Crystal & Space group & Case & experiment & Method & Result \\
\hline
Li$_3$NbS$_4$ & P-43m, cubic & - & - & r²SCAN & shear modulus G 7 GPa; modulus of elasticity 17 GPa \\
MgZn4Te5 & P3m1 & (10-11) surface & - & r²SCAN & surface formation energy 0.3 J/m^2 \\
Mg3NiO4 & Pm-3m & - & - & HSE06, on the structure from r2SCAN, of the electrons alone, at long wavelengths & real part of the refractive index 1.880; n$_{max}$ − n$_{min}$ 0.000 \\
B2S2O9 & C2 & - & - & r2SCAN+rVV10 & highest principal lattice thermal conductivity (LTC) at 300 K from an r2SCAN phonon BTE calculation 16.82 W/mK \\
Fe$_6$Co & R-3m, rhombohedral & (11-20) surface & - & r²SCAN & electron work function 4.9 eV \\
Th$_2$Fe$_{17}$ & R-3m, rhombohedral & - & volume 13.95 Å³/atom (diffraction) & r²SCAN & atomic volume 14 Å³ per atom \\
MgAuZn & Pnma & - & - & r²SCAN & rms Fermi velocity 10.34 10⁵ m/s; ω$_p$,a 6.60 eV; ħω_p,b 7.29 eV; c-axis plasma frequency 7.27 eV \\
FeSiB & C2/m & double counting: fixed, kelvin: 600, wavelength: 633 & - & r2SCAN+DMFT at 600 K with a fixed double counting, paramagnetic, from the conductivity under 0.5 eV & ħω_p (DMFT, σ(ω) integrated from 0 to 0.5 eV) 2.92 eV \\